Calculated properties

We ran rev-vdW-DF2 on AlB$_5$N$_4$P$_2$ in Cm, monoclinic and found that its volume is 12.6 Å³ per atom.
We ran DFT-PBE on beta-tin-type InSb in I-4m2 and found that its volume is 28.3 Å³ per atom. As measured, InSb (F-43m) has a volume of 33.98 Å³/atom (diffraction).
When MgCdC$_{12}$ in P6/mmm, hexagonal is calculated with DFT-PBEsol, the volume is 11.8 Å³ per atom.
When CsY$_2$CAs in P4mm, tetragonal is calculated with DFT-PBE, the volume is 35.1 Å³ per atom.
When Hf$_2$Ag in I4/mmm, tetragonal is calculated with DFT-PBEsol, the volume is 19.8 Å³ per atom.
We ran DFT-PBE on RuPtInSb in Cm (+2.4% biaxial strain in the (001) plane) and found that its volume is 20.3 Å³ per atom.
When CaPtZnGa in R3m, rhombohedral is calculated with DFT-PBEsol, the volume is 20.4 Å³ per atom.
We ran CHGNet 0.3.0 (machine-learned potential) on Ga$_4$As$_3$Bi in Pmm2, orthorhombic and found that its volume is 25.9 Å³ per atom.
When In$_5$Ga$_2$PAs$_6$ in R3m, rhombohedral is calculated with PBE+D3(BJ), the volume is 26.8 Å³ per atom.
We ran DFT-PBE on Zr$_3$Ge$_3$N$_8$ in Imm2, orthorhombic (ε_[001] = +1%, uniaxial) and found that its volume is 12.6 Å³ per atom.
We ran DFT-PBEsol on PtPdSi in Pm, monoclinic and found that its volume is 14.1 Å³ per atom.
We ran DFT-PBEsol on LaZnSn in Ima2, orthorhombic (ε_[010] = -0.8%, uniaxial) and found that its volume is 25.0 Å³ per atom.
We ran GFN1-xTB (tight binding) on PbGe$_7$ in P3m1, trigonal and found that its volume is 26.2 Å³ per atom.
When GeSi$_3$ in P3m1, trigonal is calculated with GFN1-xTB (tight binding), the volume is 22.6 Å³ per atom.
When ScSbS$_3$ in Immm, orthorhombic (at a pressure of 4 GPa) is calculated with DFT-PBE, the volume is 20.5 Å³ per atom.
When AgCu2Sn in Pm (+1.2% uniaxial strain along [001]) is calculated with DFT-PBE, the volume is 16.4 Å³ per atom.